{"formula": "RbYMgF6", "sg": "F-43m", "xc": "DD-RSH-CAM with spin-orbit coupling", "calculated band gap [eV]": 13.8}
{"formula": "TaNbOs", "sg": "Amm2", "xc": "r²SCAN", "calculated band gap [eV]": 0.0}
{"formula": "BaBi2Sb", "sg": "P3_121", "xc": "optB86b-vdW", "volume [Å³/atom]": 32}
{"formula": "TlRhSn2S6", "sg": "C2/m", "case": "start: r²SCAN", "xc": "GW (G0W0@r2SCAN)", "calculated band gap [eV]": 1.9}
{"formula": "SrLaNiRuO6", "sg": "R3", "xc": "r2SCAN+U", "largest atomic moment [μB]": 1.67, "magnetisation [T]": 0.00, "lead of parallel spins over the best other order [meV per magnetic atom]": -20}
{"formula": "EuTcH8", "sg": "I4mm", "xc": "HSE", "calculated band gap [eV]": 1.0}
{"formula": "half-Heusler MnAuSb", "xc": "GGA-PBE", "largest atomic moment [μB]": 4.14, "magnetisation [T]": 0.00, "size of the spin polarisation at Fermi level [%]": 0.0, "lead of parallel spins over the best other order [meV per magnetic atom]": -57, "lab value": "ordered moment = 4.2 μB (for Mn)"}
{"formula": "LaSbOSe2", "sg": "Pmn2_1", "xc": "G0W0@r2SCAN", "least direct gap by G0W0 from r2SCAN [eV]": 0.46, "excess of the least direct gap over the band gap by G0W0 from r2SCAN [eV]": 0.00, "lab value": "LaSbOSe2 (P4/nmm): band gap = 1.0 eV (powder, diffuse reflectance)"}